DFT results

orthorhombic CdZn2O3 (Imm2, no. 44), biaxial ε∥ = +0.75%, (100) plane; PBE; maximum first-shell bond length around zinc: 2.021 angstrom; (100) out-of-plane strain: -0.743 %
Co8SiGe3 (P-6m2); r2SCAN; a: 3.929 angstrom; lattice parameter c: 9.848 angstrom; calculated density: 9.047 g/cm3; mean nearest-neighbour distance: 2.322 angstrom; min. Ge–1NN distance: 2.269 angstrom; maximum first-shell bond length around germanium: 2.613 angstrom
hexagonal Y2Co3Ni9P7 (P-6, no. 174); PBE; formation energy from the elements: -0.77 eV per atom
Sb3GaSe4Te2, free-standing 2D crystal; PBE0@PBE (remark: doubtful); electron affinity: 4.31 eV
tetragonal HfZrB2 (P4/mmm, no. 123); PBE; density of states within about 0.2 eV of the Fermi energy: 0.577 states/eV per atom; Fermi-surface average of vF: 6.388 10⁵ m/s; orientationally averaged unscreened plasma frequency: 6.810 eV; Drude ħω_p (ab-plane component): 6.819 eV; free-carrier plasma energy in the c direction: 6.792 eV; orientation-averaged ρλ product: 7.220 10⁻¹⁶ Ω m²
monoclinic Ti2V2Si3Ni (Pm, no. 6); r2SCAN; density of states within about 0.2 eV of the Fermi energy: 0.682 states/eV per atom
tetragonal Li6BiAs (P4/mmm, no. 123); PBEsol; formation energy from the elements: -0.61 eV per atom
hexagonal TiSeTe (P-6m2, no. 187); LDA; calculated VBM–CBM gap: 0.00 eV
BN, free-standing 2D crystal, +1% in-plane biaxial strain; HSE06@PBE; VBM depth below vacuum: 6.66 eV
tetragonal Ag2ZnO4 (I41/amd, no. 141); MACE-MPA-0 (machine-learned potential); V/N: 13.8 Å³ per atom
BaFeO3 (Pm-3m), spins alternating (001) planes; HSE06; maximum spin magnetic moment on a single atom: 3.477 Bohr magnetons
tetragonal Ba2CaWO6 (I4/m, no. 87), biaxial ε∥ = -4.5%, (110) plane; PBEsol; average electron effective mass: 0.79 mₑ
trigonal In2GaAlN4 (P3m1, no. 156), P3m1-ordered, unlike-pair fraction 10%; MACE-MPA-0+D3(BJ) (machine-learned potential); formation energy from the elements: -0.48 eV per atom
hexagonal BaAlSi (P-6m2, no. 187); PET-OMAD-S (machine-learned potential); lowest zone-center optical phonon frequency (negative if imaginary): 98.31 cm⁻¹
orthorhombic TaNb2C3 (Immm, no. 71), +3% shear deformation between [010] and [100]; r²SCAN+rVV10; density of states within about 0.2 eV of the Fermi energy: 0.320 states/eV per atom
TiSi2O6 (C222), +3% biaxial strain in the (001) plane; rigid-ion Morse (force field); strain energy Es: 9.939 meV per atom; half-trace of the in-plane stress tensor (compression negative): 3.394 GPa
hexagonal MoVS4 (P-6m2, no. 187), under an applied pressure of 2 GPa; LDA (remark: doubtful); V/N: 15.8 Å³ per atom
AgAuCuSn (P3m1), -2% biaxial strain in the (0001) plane; PET-OMAD-S (machine-learned potential); V/N: 18.7 Å³ per atom
SrTiO3 (Amm2); HSEsol; calculated lowest direct bandgap: 3.891 eV; vs experimental value: SrTiO3 (Pm-3m): smallest direct gap 3.85 eV (spectroscopic ellipsometry at room temperature)
cubic Lu4OsFe6Ge6 (Im-3m, no. 229); PBE; a: 8.099 angstrom
B2 MgAg, biaxial ε∥ = -1.5%, (111) plane; EAM (force field); lowest zone-center optical phonon frequency (negative if imaginary): 229.2 cm⁻¹
monoclinic GaTaAs2Br2 (Pm, no. 6), under an applied pressure of 0.5 GPa; PBE+D3(BJ); maximum first-shell bond length around tantalum: 2.942 angstrom; change in cell volume: -1.473 %
cubic MgO (Fm-3m, no. 225); LDA; V/N: 9.0 Å³ per atom; vs experimental value: volume 9.31 Å³/atom (296 K, diffraction)
YC6 (P63/mmc); MACE-MPA-0 (machine-learned potential) (remark: without LO-TO splitting); highest optical phonon frequency at Γ: 1038 cm⁻¹
rock salt NaF (Fm-3m, no. 225); PBEsol; Poisson's ratio νH in the Hill approximation: 0.234; longitudinal sound velocity vl (polycrystalline): 5.726 km s⁻¹; polycrystalline transverse sound velocity: 3.372 km s⁻¹; elastic-constant Debye temperature TD: 480.8 K; vs experimental value: Poisson's ratio 0.24 (single crystal, 300 K, isotropic average of handbook single-crystal elastic constants), longitudinal speed of sound 5.66 km/s (cubic, single crystal, 298 K), transverse speed of sound 3.33 km/s (cubic, single crystal, 298 K), Debye temperature 474.5 K (rock salt, from elastic constants)
monoclinic SnSi3CGe3 (Cm, no. 8); PBEsol (remark: doubtful: the gap is so narrow that the bands may be crossed or inverted); calculated VBM–CBM gap: 0.12 eV
trigonal PbGeMoO6 (P312, no. 149); revPBE; calculated lowest direct bandgap: 0.807 eV
monoclinic Sc2InAlN4 (Cm, no. 8); PET-OMat-S (machine-learned potential); formation energy from the elements: -1.13 eV per atom
monoclinic MnCoSb4 (P2/m, no. 10); PBE (remark: doubtful); V/N: 22.3 Å³ per atom
CdSnAl4O8 (F-43m); PBE; V/N: 11.3 Å³ per atom
TiTaNbCo9 (Amm2), -4.5% uniaxial strain along [001], other dimensions held; PBE; strain energy Es: 21.55 meV per atom; uniaxial stress (tension positive): -19.51 GPa
hexagonal Bi2GaInS6 (P-6m2, no. 187); MACE-MPA-0 (machine-learned potential) (remark: without LO-TO splitting); highest optical phonon frequency at Γ: 320 cm⁻¹